First-principles data

Cs2K4Pd3C6 (C222_1, no. 20) by r²SCAN -> shear modulus 13 GPa, Young's modulus 35 GPa
SrZnSbF (R-3m, no. 166) by r²SCAN -> theoretical least direct gap 0.65 eV
Cu2MgO3 (Pmmn, no. 59) by r²SCAN+U+rVV10 -> largest atomic moment 0.64 μB, magnetisation 0.00 T, lead of parallel spins over the best other order -86 meV per magnetic atom [lab value: ordered moment 0.32 μB (for Cu, very low temperature)]
Ru2Si (Pnma, no. 62) by r²SCAN -> shear modulus 111 GPa, Young's modulus 295 GPa
perovskite sodium magnesium fluoride (Pnma, no. 62) by r²SCAN -> theoretical band gap 8.04 eV
MgSiTe5 (I-4, no. 82) by HSE06 -> theoretical least direct gap 1.77 eV, theoretical band gap with spin-orbit coupling 1.57 eV
Hg3Zn3Se2S4 (P-4m2) by r²SCAN -> bulk modulus 64 GPa
Fe7TaO12 (Cc, no. 9) by r²SCAN with the gap of HSE06, with independent particles -> film's extinction coefficient k at 193 nm 1.28, film's refractive index n at 193 nm 1.94
L12 lanthanum tristannide(221) surface by r²SCAN -> work function 3.63 eV
Sc14TiS18 (C2/m, no. 12) by r²SCAN -> volume 18.9 Å³ per atom
Hf4C3 (R-3m) by r²SCAN -> net moment 0.00 μB per atom
BaBi6O (P-3m1) by r²SCAN -> bulk modulus 25 GPa
α-VIr (Cmmm, no. 65) by r²SCAN -> volume 13.6 Å³ per atom [lab value: volume 13.67 Å³/atom (diffraction)]
Mn4AlSi3 (R3, no. 146) by r²SCAN -> net moment 1.13 μB per atom
PaSiTe (I4/mmm, no. 139) by r²SCAN+rVV10 -> bulk modulus 89 GPa
δ-manganese orthogermanate by r²SCAN+U -> density 5.66 g/cm³, energy above competing phases 17 meV/atom [lab value: density 5.69 g/cm³ (high-pressure form, orthorhombic, X-ray density, X-ray diffraction)]
Sc2TiB5(010) surface (Cmcm, no. 63) by r²SCAN -> surface energy 2.19 J/m²
Nb3N4 (I-43m, no. 217) by r²SCAN -> net moment 0.00 μB per atom
BiRh2AsTe2 (P2_1, no. 4) by r²SCAN+rVV10 -> bulk modulus 118 GPa
HgGe5Si2SbAs (P3m1), (10-12) surface by r²SCAN (remark: perhaps lowered by a distortion) -> surface energy 0.82 J/m²
Rh3Bi2 (R-3m, no. 166) by r²SCAN -> shear modulus 49 GPa, Young's modulus 131 GPa
KNaSn2Cl6 (R3, no. 146) by r²SCAN+rVV10 (remark: without LO-TO splitting) -> top optical phonon 261 cm⁻¹
AlSi2C2N(11-20) surface (P6_3mc, no. 186) by r²SCAN -> surface energy 2.75 J/m²
La2Co3Al9 (Cmcm, no. 63) by r²SCAN -> density 4.99 g/cm³, energy above competing phases 65 meV/atom, cohesive energy 4.33 eV/atom, states at Fermi level 0.30 per eV per atom
YCuZnAs2 (P3m1) by r²SCAN -> shear modulus 36 GPa, Young's modulus 94 GPa
Ca2BiMnSe4 (P4/mmm) by r²SCAN+rVV10 -> bulk modulus 58 GPa
LT-lithium cobalt oxide by evGW0 from r²SCAN -> least direct gap by evGW0 3.37 eV
Y2VO5(103) surface (Pnma, no. 62) by r²SCAN -> surface energy 1.16 J/m²
GdTaO3 (Ima2, no. 46) by r²SCAN -> volume 12.9 Å³ per atom
SrV3O9 (C222_1, no. 20) by an independent-particle absorption spectrum (r²SCAN, shifted to HSE06's gap) -> theoretical height of the onset of absorption above the band gap 0.06 eV
Rb3NiO3 (P21/c), temperature: 300 by Boltzmann equation in r²SCAN+U -> mean width of the phonons, as a share of their frequency, at 300 K by the Boltzmann equation in r2SCAN+U 8.10 %
Ca2AlGeO6(100) surface (Fm-3m, no. 225) by r²SCAN+rVV10 -> surface energy 1.48 J/m²